- Sr$_{4}$As$_{2}$ClBr in P$\bar{1}$: r2SCAN reciprocal of the direction-averaged inverse hole effective mass 0.381 mₑ
- SiGe$_{3}$N$_{4}$O$_{2}$ in P1: r2SCAN+rVV10 (remark: doubtful: it includes the strain energy of another functional's geometry) formation energy per atom -1.0 eV per atom
- ZrPtS$_{4}$ in P2/m, ε_[001] = +1%, uniaxial: rSCAN (remark: doubtful) reciprocal of the direction-averaged inverse hole effective mass 0.668 mₑ
- Sc4NiPt2Pd in R-3m: r2SCAN formation energy per atom -1.0 eV per atom
- Y$_{4}$C$_{3}$ in I$\bar{4}$3d: HSE06 mean atomic volume 17 Å^3/atom
- Zr$_{5}$Al$_{3}$ in I4/mcm, ε = -2.25% along [001], all other strain components zero: r2SCAN average nearest-neighbor distance 2.821 Å, minimum first-shell coordination distance d$_{min}$ of Al 2.634 Å, longest Al–neighbour distance in the first coordination sphere 3.085 Å
- GeSn$_{4}$S$_{7}$Se$_{3}$ in P3m1: r2SCAN+rVV10 a 3.666 Å, c-axis lattice parameter 30.09 Å, D$_{calc}$ 4.783 g/cm³, average nearest-neighbor distance 2.577 Å
- 8H-carborundum: r2SCAN CBM effective mass 0.37 mₑ; vs expt.: SiC (phase not stated): electron mass = 0.6 m_e (mean value)
- ReO3-type tungstic oxide: MS-B86bl mean atomic volume 14 Å^3/atom; vs expt.: WO3 (P21/c): volume = 13.24 Å³/atom (diffraction)
- ilmenite NiTiO3 in R-3, -1% uniaxial strain along [0001]: HSE06 calculated band-gap energy 4.1 eV
- calcium fluorotitanate in Fm$\bar{3}$m, -1% biaxial strain parallel to (001): r2SCAN (remark: doubtful) CBM effective mass 4.88 mₑ
- α-tungsten diphosphide, [010], [100] shear strain component = +1.12%: HSE06 calculated band-gap energy 0.0 eV; vs expt.: unstrained WP2 (Cmc21): band gap = 0 eV (a metal, no gap)
- barium hafnium sulfide in R$\bar{3}$: PBEsol (remark: doubtful) reciprocal of the direction-averaged inverse hole effective mass 0.690 mₑ
- Sc4CoCu3 in P4/mmm: vdW-DF-cx calculated band-gap energy 0.0 eV
- Sc$_{2}$GaAlN$_{4}$ in I$\bar{4}$, ε_[110] = -1.5%, uniaxial: PBEsol (remark: without LO-TO splitting) highest Γ-point phonon frequency 646 cm-1
- Y3Co7Cu2 in R-3m: HSE06 density of states within about 0.4 eV of the Fermi energy 0.431 states/eV per atom, spin polarisation of the electronic states near the Fermi level -4.89 %, largest local magnetic moment (spin contribution) 1.992 μ_B